Calculations on Sn2OS3 (P2/m) with r²SCAN+rVV10 yield a calculated E$_{gap}$ of 1.30 eV.
Calculations on ZnCo$_{4}$Fe$_{6}$GeO$_{16}$ (Cm) with r²SCAN+U yield a maximum magnetic moment on an individual atom of 3.99 μ_B, a μ$_{0M}$ of 1.17 T and an energy gain of the FM state over the most stable alternative spin configuration of -60 meV per magnetic atom.
With HSE06, with r²SCAN's spin-orbit correction, we obtain for Cd$_{3}$BeTe$_{4}$ (Pmn2$_{1}$) a calculated energy gap of the cell's light-absorbing material of 1.77 eV.
Calculations on Tb6Al3Sb (Pmc21) with r2SCAN yield a ρ of 7.09 g cm⁻³, an E$_{hull}$ (compound itself excluded from the hull) of 40 meV per atom and a DOS at E$_{F}$ of 0.83 per eV per atom.
Calculations on BaCuO$_{2}$ (P4$_{2}$/mmc) with r²SCAN+U yield a K$_{0}$ of 113 GPa. When BaCuO2 (Im-3m) is measured, the bulk modulus is 114 GPa.
Calculations on Mg$_{5}$Si (Cmcm) with r2SCAN yield a net magnetization of 0.00 Bohr magnetons per atom.
Calculations on MgMn2Te3 (P63/mcm) with r²SCAN+rVV10 yield a K$_{0}$ of 55 GPa.
With r2SCAN, we obtain for D023 ZrAl$_{3}$ a mean atomic volume of 17.2 Å³ per atom. Experiment gives it a volume of 17.28 Å³/atom (diffraction).
Calculations on Sr$_{3}$C$_{3}$I$_{2}$ (Cmcm) with r²SCAN+rVV10 yield a net magnetization of 0.00 Bohr magnetons per atom.
With r²SCAN+rVV10, we obtain for Cu$_{2}$MgSnS$_{4}$ (I$\bar{4}$) a mean atomic volume of 20.4 Å³ per atom.
With PBEsol+DMFT at 600 K with a fixed double counting, paramagnetic, we obtain for YFe$_{2}$B$_{2}$ (I4/mmm) (double counting: fixed, bands: pbesol, kelvin: 600) a DMFT gap in the paramagnetic phase of 0.0 eV, a DMFT mass renormalization of 1.56, a DMFT-calculated electronic heat capacity coefficient per f.u. of 23.3 mJ/(mol K²), a largest long-time local moment (z component, paramagnetic DMFT) of 0.44 μ_B and a maximum instantaneous local moment along a single axis (DMFT) of 1.75 μ_B.
Calculations on the (01$\bar{1}$2) surface plane of Fe$_{3}$GaAl (R$\bar{3}$m) with r2SCAN (remark: perhaps lowered by a distortion) yield a surface energy γ of 1.68 J m⁻².